DFT results

Q: What does PET-OMat-S (machine-learned potential) give for Ga6InAs5Sb2 (space group Imm2)?
A: The volume per atom is 26 Å³ per atom.

Q: What does PBEsol give for ordered Sn0.25Ge0.75O2 (space group P2/m)?
A: The volume per atom is 10 Å³ per atom.

Task: estimate the HSE06 result for D019 Mn3Ge.
Answer: volume per atom 17 Å³ per atom

Task: estimate the r2SCAN result for ordered Cd0.75Zn0.25S0.75Se0.25 (space group R3m).
Answer: volume per atom 25 Å³ per atom

Q: What does PBEsol give for Sr2Ga2Si2PN5 (space group P1)?
A: The volume per atom is 14 Å³ per atom.

Q: What does LDA give for AuMo (space group Cmme)?
A: The volume per atom is 16 Å³ per atom.

Task: estimate the r2SCAN+D3(BJ)-ATM result for ZrAl2 (space group P6/mmm).
Answer: volume per atom 18 Å³ per atom

Q: What does HSE06 give for AlAg3 (space group Cmmm)?
A: The volume per atom is 17 Å³ per atom.

Task: estimate the vdW-DF-C09 result for CsBrF2 (space group R-3m).
Answer: volume per atom 22 Å³ per atom

Task: estimate the vdW-DF2 result for AlCl3 (aluminum chloride) (space group R-3) (pressure: 6 GPa).
Answer: volume per atom 20 Å³ per atom
In the lab, AlCl3 (C2/m) at ambient pressure shows a volume of 22.09 Å³/atom (diffraction).

Q: What does MACE-MPA-0 (machine-learned potential) give for CrZnF6 (space group R-3) (ε_[0001] = +2.4%, uniaxial)?
A: The volume per atom is 14 Å³ per atom.

Task: estimate the MACE-MPA-0 (machine-learned potential) result for ordered Co2Ga0.5Al0.5Sn (space group Pmmm).
Answer: volume per atom 13 Å³ per atom

Q: What does PET-OMat-S (machine-learned potential) give for PbMg2GeN4 (space group Pmn21)?
A: The volume per atom is 14 Å³ per atom.

Q: What does GAM give for ordered Hg0.25Zn0.75S0.25Te0.75 (space group P3m1) (+0.8% isotropic strain within the (10-10) plane)?
A: The volume per atom is 31 Å³ per atom.

Task: estimate the PBEsol result for GaSbSSe3 (space group P1).
Answer: volume per atom 27 Å³ per atom

Task: estimate the MS2 result for BiSnIn (space group F-43m).
Answer: volume per atom 32 Å³ per atom

Q: What does HISS give for IrCdF6 (space group R-3)?
A: The volume per atom is 15 Å³ per atom.

Task: estimate the r2SCAN+D3(BJ)-ATM result for ordered Zn0.25Cd0.75S (space group P63mc).
Answer: volume per atom 24 Å³ per atom

Task: estimate the PBEsol result for CsZnI3 (space group Cmc21).
Answer: volume per atom 42 Å³ per atom

Q: What does r2SCAN give for PbSi3CGe3 (space group Amm2)?
A: The volume per atom is 19 Å³ per atom.

Task: estimate the rev-vdW-DF2 result for NbWSSe3 (space group P3m1) (at 8 GPa).
Answer: volume per atom 19 Å³ per atom

Task: estimate the PBEsol result for BiLuO4 (space group C2/c).
Answer: volume per atom 13 Å³ per atom

Task: estimate the PBEsol result for Rb3InH6 (space group Fm-3m).
Answer: volume per atom 19 Å³ per atom

Task: estimate the PET-OMAD-S (machine-learned potential) result for ordered ZnSnS1.5Se0.5 (space group R3m).
Answer: volume per atom 22 Å³ per atom